First-principles data

## BiLi2RbBrCl5 [P1, triclinic]
GGA-PBEsol results
computed energy gap: 3.6 eV

## Ba$_3$HfZrTiO$_9$ [P3m1]
LDA results
computed energy gap: 2.5 eV

## Li2CdSnBr6 [R3]
HISS results
computed energy gap: 3.7 eV

## NaPS$_2$ [Cc]
B1WC results
computed energy gap: 2.7 eV

## Cd$_8$Se$_3$Te$_5$ [P3m1]
MGGAC results
computed energy gap: 1.5 eV

## CaZnGa [P6$_3$/mmc], at 0.5 GPa
GGA-PBEsol results
computed energy gap: 0.0 eV

## Hf2ZnN [Cmcm]
mBEEF results
computed energy gap: 0.0 eV

## ScGaAl$_2$N$_4$ [Cmmm], [100] axis strained uniaxially by -0.75%
HSE06 results
computed energy gap: 3.5 eV

## BaCaF$_2$Br$_2$ [P4mm], cell parameters taken from BaSrF$_2$Br$_2$
DD-r²SCANH results
computed energy gap: 7.2 eV

## RbNa$_4$AuP$_2$ [R$\bar{3}$m]
HSE03 results
computed energy gap: 1.0 eV

## InAlBP$_3$ [Cm]
HSE06 results
computed energy gap: 1.3 eV

## Pt$_3$Ag$_2$Cu [P$\bar{3}$m1], [11$\bar{2}$0] axis strained uniaxially by -2%
HSE12s results
computed energy gap: 0.0 eV

## InAl$_3$Sb$_4$ [Pmm2], [100] axis strained uniaxially by +1.6%
LDA results
computed energy gap: 0.8 eV

## TaIrCoNi [I$\bar{4}$m2]
PBEsol+SOC results
computed energy gap: 0.0 eV

## AlBNP [P3m1], -1.5% biaxial strain in the (0001) plane
HSE06 results
computed energy gap: 1.9 eV

## orthorhombic lanthanum scandate, +2.4% strain along [010], no Poisson relaxation
DD-RSH-CAM results
computed energy gap: 7.3 eV
measured: unstrained LaScO3 (Pnma): band gap 6.0 eV (onset of optical conductivity)

## Mn$_2$Ge [I4/mmm]
HSE06 results
computed energy gap: 0.0 eV

## KLiO [I4/mmm]
HSE06 results
computed energy gap: 2.8 eV

## BAl$_3$N$_3$P [Amm2]
HSE06 results
computed energy gap: 1.7 eV

## SnGeSi2O8 [C2/m]
r²SCAN50 results
computed energy gap: 8.5 eV

## cesium hexachloroniobate(V) [R$\bar{3}$], at 6 GPa
HSE06 results
computed energy gap: 3.2 eV

## Na$_2$YBiTe$_4$ [P2/m], (100) in-plane biaxial strain of +2%
evGW@r²SCAN results
computed energy gap: 2.1 eV

## In$_5$PAs$_2$Sb$_2$ [C2/m], shear strain of +4.5% between the [001] and [010] directions
GGA-PBEsol results
computed energy gap: 0.0 eV

## CdSiN$_2$ [I$\bar{4}$m2], cell parameters taken from CdCN$_2$
HSE06 results
remark: doubtful
computed energy gap: 0.6 eV

## Br4F4KRb3 [Amm2]
HSE06 results
computed energy gap: 3.5 eV

## CaAuF$_5$ [P$\bar{1}$], (001) in-plane biaxial strain of +0.5%
DD-RSH-CAM results
computed energy gap: 8.8 eV

## Ba$_2$AlTe$_4$ [P2$_1$/m]
rev-vdW-DF2 results
computed energy gap: 0.0 eV

## fcc gold, [111] axis strained uniaxially by +1.5%
HSE06 results
computed energy gap: 0.0 eV
measured: unstrained Au (Fm-3m): band gap 0 eV (a metal, no gap)

## CuIn$_2$PS$_2$ [I$\bar{4}$m2]
B1WC results
computed energy gap: 0.8 eV

## IrCu$_2$ [C2/m]
vdW-DF3-opt2 results
computed energy gap: 0.0 eV

## CaIn2Se4 [I422]
r²SCAN+D3(BJ)-ATM results
computed energy gap: 2.1 eV

## RbIrS$_2$ [R$\bar{3}$m]
r²SCAN results
computed energy gap: 1.5 eV